Simulation summary

PBEsol+D3 run on GaAlN2 [P4/mmm] finished: calculated band gap = 1.03 eV
DFT-PBEsol run on K [Im-3m] (remark: doubtful) finished: volume = 70.8 Å³ per atom [measured: volume 71.77 Å³/atom (66 K, diffraction)]